1. La2RuAlO6 (Fm-3m): MACE-MPA-0 (machine-learned potential) bulk modulus 192 GPa
2. PtSeTe (P3m1), at 2 GPa: r2SCAN+rVV10 frequency of the lowest Γ-point optical mode (negative values denote imaginary frequencies) 130.3 cm^-1
3. GeSb2S4, free-standing 2D crystal, in the unit cell of GeSb2Se4: PBE+D2 computed E_gap 0.00 eV
4. Mg2PtO4 (Imma), -1.5% [001] uniaxial strain: PET-MAD-S 1.6 (machine-learned potential) energy relative to the unstrained structure 0.730 meV atom⁻¹, tension-positive uniaxial stress -1.343 GPa
5. HfMoCN (P3m1), -1.5% biaxial strain in the (0001) plane: PET-OMat-S (machine-learned potential) atomic volume 10.7 A^3/atom
6. WMoS4, free-standing 2D crystal, biaxial strain ε_∥ = +1.5%: HSE06@PBE conduction band minimum below the vacuum level 3.83 eV
7. CaLaTi2O6 (Fm-3m): PBE+U+SOC DOS near E_F (about ±0.2 eV) 0.302 states/eV per atom
8. Na2CuGe2O6 (P2_1/c): PBE+U+D3(BJ) computed E_gap 2.19 eV
9. Hf2TiSe6, free-standing 2D crystal, uniaxially strained by +2% along a shortest lattice vector, transverse dimensions unchanged: DFT-r2SCAN computed E_gap 0.44 eV
10. LiAlO2 (P41212), +0.5% biaxial strain in the (001) plane: rigid-ion Morse (force field) energy relative to the unstrained structure 0.168 meV atom⁻¹, average in-plane stress (tensile positive) 0.540 GPa
11. GeTiO4 (P63), on the lattice of GeSiO4: SCAN m_h* (harmonic average over directions) 2.671 mₑ
12. rock-salt aluminum nitride: DFT-PBE Poisson's ratio (Voigt–Reuss–Hill average) 0.156, aggregate compressional wave velocity V_P 11.55 km/s, transverse acoustic velocity v_T in polycrystalline form 7.372 km/s, Debye temperature derived from elastic moduli 1186 K; vs expt.: AlN (P63mc): Poisson's ratio = 0.24 (ceramic), longitudinal speed of sound = 10400 m/s (single crystal, thickness extensional mode), Debye temperature = 967 K (from elastic constants, from the measured elastic constants of Gerlich); AlN (wurtzite, P63mc): transverse speed of sound = 6333 m/s
13. FeCoNi2B4 (Pm): SevenNet-l3i5 (machine-learned potential) frequency of the lowest Γ-point optical mode (negative values denote imaginary frequencies) 128.5 cm^-1
14. Zn4SSe2Te (P3m1), +2.4% biaxial strain in the (0001) plane: PBEsol+D3(BJ) atomic volume 22.8 A^3/atom
15. ThTi2O6 (C2/c), -1% uniaxial strain along [010]: DFT-r2SCAN longest center-to-vertex distance in the Ti coordination polyhedron 2.028 angstrom, mean transverse strain ε_trans 0.346 %
16. PdAuAgBi (R-3m), at 20 GPa: DFT-r2SCAN DOS near E_F (about ±0.2 eV) 0.248 states/eV per atom
17. PdIn (Pm-3m), -2% uniaxial strain along [110]: MACE-MPA-0 (machine-learned potential) energy relative to the unstrained structure 1.340 meV atom⁻¹, tension-positive uniaxial stress -1.187 GPa
18. SnGeO3 (C2/m), biaxially strained by -0.75% in the (001) plane: rev-vdW-DF2 m_h* (harmonic average over directions) 0.470 mₑ, energy relative to the unstrained structure 0.846 meV atom⁻¹, average in-plane stress (tensile positive) -1.139 GPa
19. NiTaN2 (P-6m2): DFT-PBE density ρ 10.81 g/cm³, mean NN distance 2.162 angstrom, lattice parameter along the a axis 2.966 angstrom, lattice constant c 5.395 angstrom, average Ni-site bond length (6 nearest neighbors) 2.218 angstrom
20. hexagonal NiSe (P63/mmc): DFT (LDA) DOS near E_F (about ±0.2 eV) 0.654 states/eV per atom
21. MoSTe (P63mc): PBE+D3(BJ) ΔE_f -0.60 eV atom⁻¹
22. HfSnSi2O8 (I-4m2): SevenNet-l3i5 (machine-learned potential) bulk modulus 201 GPa
23. lonsdaleite (carbon), biaxially strained by +1% in the (0001) plane: SCC-DFTB (tight binding) (remark: without LO-TO splitting) top zone-centre optical mode 1363 cm^-1; vs expt.: unstrained C (diamond, Fd-3m): highest zone-centre phonon = 1332 cm⁻¹ (single crystal, T2g, Raman)
24. SnPtSe2S2, free-standing 2D crystal, biaxial strain ε_∥ = +3%: DFT-PBE (remark: without LO-TO splitting) top zone-centre optical mode 310 cm^-1